Calculations on Zr3N2O3 [Cmc21] (-0.75% biaxial strain in the (001) plane) with r²SCAN yield a calculated E_g^dir of 3.313 eV. Calculations on Pb2F2ClBr [P4mm, tetragonal] (uniaxial strain ∥ [100]: -1.5%) with GGA-PBE yield a V/N of 22.4 Å³ per atom. Calculations on HfZrGe2O8 [I-4, tetragonal] (ε_biax = +1% in the (100) plane) with GGA-PBE yield a V/N of 10.8 Å³ per atom. With PET-OMat-S (machine-learned potential), we obtain for VNbC2 [R-3m] a V/N of 10.3 Å³ per atom. With GGA-PBEsol, we obtain for Cs2LiVS4 [Fddd, orthorhombic] (+2.4% [010] uniaxial strain, lateral dimensions fixed) an electron band mass of 1.56 m_0. Calculations on MnMoO3F2 [Cmcm, orthorhombic] with PBE+U yield a net magnetization of 0.00 μ_B/atom. Calculations on Ga3V3N8 [Pm, monoclinic] (uniaxial strain ∥ [001]: +1.5%) with PET-OMat-S (machine-learned potential) yield an E_strained − E_unstrained of 0.925 meV/atom and a uniaxial stress (tension positive) of 1.586 GPa. With r²SCAN, we obtain for ScBa2BiO6 [Fm-3m, cubic] (P4/mmm chemical order, 100% hetero-pairs) (remark: doubtful) an electron band mass of 0.53 m_0. With MACE-MPA-0 (machine-learned potential), we obtain for MgCdSn2O6 [R3, rhombohedral] (uniaxial strain ∥ [1-100]: +2%) an E_strained − E_unstrained of 2.836 meV/atom and a uniaxial stress (tension positive) of 3.622 GPa. With PBE+D3(BJ), we obtain for stannic sulfide (SnS2) [Fd-3m, cubic] an a of 10.34 angstrom, a crystallographic density D_x of 4.396 g/cm3, a mean distance to the closest neighbouring atom of 2.577 angstrom and a shortest Sn nearest-neighbor distance of 2.577 angstrom. In experiments on SnS2 (P-3m1), the density is 4.5 g/cm³ (288 to 298 K). With GFN1-xTB (tight binding), we obtain for SiSn [Imm2] (-1.2% biaxial strain in the (001) plane) a V/N of 26.9 Å³ per atom. Calculations on LaFeSi [P4/nmm, tetragonal] (-4.5% [001] uniaxial strain, lateral dimensions fixed) with r²SCAN yield a frequency of the lowest Γ-point optical mode (negative values denote imaginary frequencies) of 99.49 cm-1. Calculations on InB2N2Sb [Cm, monoclinic] (at a pressure of 3 GPa) with GGA-PBEsol (remark: doubtful: the gap is so narrow that the bands may be crossed or inverted) yield a calculated bandgap energy of 0.13 eV. Calculations on PrZnPO [R-3m, rhombohedral] with MACE-MPA-0 (machine-learned potential) yield a V/N of 18.5 Å³ per atom. With MS2, we obtain for PbSrNF [R3m] a calculated E_g^dir of 1.589 eV. Calculations on Sn3Ge2SiN8 [Pm, monoclinic] with r²SCAN yield an a of 8.367 angstrom, a b-axis length of 3.216 angstrom, a cell length c of 8.436 angstrom, a crystallographic density D_x of 5.397 g/cm3, a mean distance to the closest neighbouring atom of 1.861 angstrom and a conventional unit-cell parameter β of 119.6 deg. Calculations on a sheet of NiO with GGA-PBE yield a work function Φ of 4.59 eV. Calculations on Ta4Si3Ge [Pmmm, orthorhombic] with AM05 yield a calculated bandgap energy of 0.00 eV. Calculations on lead hafnium oxide (PbHfO3) [Cm, monoclinic] with GGA-PBE yield a ΔH_f of -2.37 eV per atom. With GGA-PBE, we obtain for caesium hexafluorobismuthate (CsBiF6) [R-3, rhombohedral] (ε_biax = -0.5% in the (0001) plane) an a of 8.206 angstrom, a cell length c of 8.489 angstrom, a crystallographic density D_x of 4.587 g/cm3, a mean distance to the closest neighbouring atom of 2.182 angstrom, a shortest F–neighbor distance in the first coordination shell of 2.040 angstrom and a largest F–ligand distance in the first coordination shell of 2.040 angstrom. In experiments on unstrained CsBiF6 (R-3), a = 7.93, c = 8.27 Å (powder). Calculations on PdCoNi2 [F-43m, cubic] with PET-OMat-S (machine-learned potential) yield a ΔH_f of 0.16 eV per atom. Calculations on stumpflite (PtSb) with GGA-PBEsol yield a ΔH_f of -0.42 eV per atom. When it is measured, the formation enthalpy is -105 kJ/mol (298.15 K, direct synthesis calorimetry). Calculations on TaNb3C3 [R3m] (+0.5% biaxial strain in the (0001) plane) with r²SCAN yield a V/N of 12.5 Å³ per atom. Calculations on Ti4Co5Ni [P4/mmm, tetragonal] with r²SCAN yield a net magnetization of 0.55 μ_B/atom. With LAK, we obtain for Nb2CTi [R-3m, rhombohedral] (remark: doubtful: it includes the strain energy of another functional's geometry) a ΔH_f of -0.38 eV per atom. Calculations on 3R-moly disulfide with non-SCC DFTB+LJ (tight binding) yield a calculated E_g^dir of 2.196 eV. With r²SCAN, we obtain for LuMg3 [Pm-3m, cubic] a near-Fermi-level density of states (DOS, window half-width ≈ 0.2 eV) of 0.704 states/eV per atom, a mean Fermi speed of 5.746 10⁵ m/s, a modulus of rigidity (Hill average) of 14.17 GPa, an isotropic Young's modulus in the Voigt–Reuss–Hill (VRH) scheme of 38.38 GPa, an elastic modulus C11 of 44.42 GPa and an elastic modulus C12 of 43.45 GPa. With GGA-PBEsol, we obtain for CoAg2Cu [Pmm2, orthorhombic] (ε_biax = -1.5% in the (001) plane) a near-Fermi-level density of states (DOS, window half-width ≈ 0.2 eV) of 0.919 states/eV per atom, a near-E_F spin polarization of -65.50 %, a highest spin moment of any atom of 1.619 μ_B, an E_strained − E_unstrained of 3.995 meV/atom and a mean biaxial stress (tension positive) of -3.031 GPa. Calculations on MgZnO2 [P4/mmm] (+2% biaxial strain in the (001) plane) with GGA-PBE yield a static k value of 23.0. With GGA-PBE, we obtain for CuH [P63mc] (-1% biaxial strain in the (10-10) plane) a V/N of 7.9 Å³ per atom. When unstrained CuH (P63mc) is measured, the volume is 8.36 Å³/atom (diffraction). With GGA-PBEsol, we obtain for D019 trititanium aluminide a ΔH_f of -0.29 eV per atom. Experiment gives Ti3Al (P63/mmc) a formation enthalpy of -100 kJ/mol. With GGA-PBEsol, we obtain for Ti2N2O [I4/mmm, tetragonal] (remark: doubtful) an electron band mass of 0.23 m_0.